According to optB88-vdW, copper indium selenophosphate [P-31c, no. 163] (remark: doubtful: the gap is so narrow that the bands may be crossed or inverted) has a calculated direct band gap of 0.123 eV.

At the GLLB-SC level, a free-standing 2D crystal of Ge4SSeTe2 shows a direction-averaged hole mass mh (harmonic mean) of 0.162 m₀.

At the DFT (PBE) level, HfTiSi4 [F222] shows a formation energy per atom of -0.51 eV atom⁻¹.

According to DFT (PBE), tetragonal La2CoO4 [I4/mmm, no. 139] (+2% biaxial strain in the (110) plane) has an a-axis lattice constant of 3.824 Å, a cell length c of 13.09 Å, a calculated density of 6.959 g/cc, an average distance from each atom to its closest neighbor of 2.176 Å, a min. La–1NN distance of 2.388 Å and a longest La–X distance (X = first-shell neighbor) of 2.815 Å.

At the PBE+U level, Y3PbVO8 [Cmcm] shows a formation energy per atom of -3.22 eV atom⁻¹.

According to DFT (PBEsol), In3GaSe4 [I422, no. 97] (-1.2% biaxial strain in the (110) plane) has an a-axis lattice constant of 7.774 Å, a cell length c of 6.612 Å, a calculated density of 6.069 g/cc, an average distance from each atom to its closest neighbor of 2.777 Å, a min. Se–1NN distance of 2.612 Å and a longest Se–X distance (X = first-shell neighbor) of 2.617 Å.

Experiment gives Au (Fm-3m) a volume of 16.96 Å³/atom (diffraction). According to r2SCAN meta-GGA, Au [Im-3m] has an atomic volume of 17.7 Å³/atom.

At the HSE06@PBE level, YGaP2 [P-4m2] (on the lattice of InGaP2) shows a calculated band gap Eg of 1.17 eV.

According to DFT (PBEsol), GaAl2As3 [P3m1, no. 156] (+2.4% biaxial strain in the (0001) plane, other dimensions held) (remark: without LO-TO splitting) has a maximum zone-center phonon frequency (no LO-TO splitting) of 355 1/cm.

According to r2SCAN meta-GGA, IrCoSi2 [Pmn21] has a D(E) averaged from about 0.2 eV below to about 0.2 eV above EF of 0.348 states/eV per atom.

According to DFT (PBE), BaAu2Se2 [I4/mmm, no. 139] (remark: without LO-TO splitting) has a maximum zone-center phonon frequency (no LO-TO splitting) of 139 1/cm.

As measured, SiO2 (quartz, P3121) at ambient pressure has a band gap of 9.0 eV (approximate). At the GW (G₀W₀@PBE) level, α-quartz silicon dioxide (at 6 GPa) shows a calculated band gap Eg of 9.22 eV.

At the HSE06@PBE level, a sheet of WSeTe shows a CBM depth below vacuum of 3.23 eV.

At the SCAN level, Ta2WSi6 [C222] (remark: doubtful: it includes the strain energy of another functional's geometry) shows a formation energy per atom of -0.33 eV atom⁻¹.

At the r2SCAN meta-GGA level, NaLaZr2O6 [Pmma] (Pmma order with 67% unlike pairs) shows a direction-averaged hole mass mh (harmonic mean) of 1.851 m₀ and a ΔE vs. Imm2 order of -10.14 meV per atom.

According to DFT (PBEsol), Sb2CoNiO6 [P4mm, no. 99] has an atomic volume of 11.1 Å³/atom.

According to PBE+D3(BJ), CdI2-type platinum(IV) selenide (remark: without LO-TO splitting) has a maximum zone-center phonon frequency (no LO-TO splitting) of 217 1/cm.

According to r2SCAN+D3(BJ), In2PAs [P3m1, no. 156] has a calculated direct band gap of 0.612 eV.

At the DFT (PBEsol) level, Ti2Nb2CoRu3 [Fmmm] (-0.75% biaxial strain in the (100) plane) (remark: doubtful) shows an atomic volume of 14.4 Å³/atom.

According to PET-OMat-S (machine-learned potential), SnGeSi2O8 [P1, no. 1] (+1.6% uniaxial strain along [001]) has an atomic volume of 17.8 Å³/atom.

According to r2SCAN+D4, barium disulfide [C2/c, no. 15] has a bulk modulus B0 of 39 GPa.

According to HSE06 hybrid DFT, O3-type sodium cobalt oxide (+0.8% uniaxial strain along [1-100]) has a calculated direct band gap of 4.205 eV.

At the DFT (PBE) level, Zr2NCl [P-6m2, no. 187] shows a calculated density of 6.330 g/cc, an average distance from each atom to its closest neighbor of 2.441 Å, an a-axis lattice constant of 3.149 Å, a cell length c of 7.085 Å and an average distance from the Zr site to its 3 nearest neighbors of 2.335 Å.

At the DFT-LDA level, SbFeO2F2 [C2/c, no. 15] shows a largest atomic spin magnetic moment of 3.869 Bohr magnetons.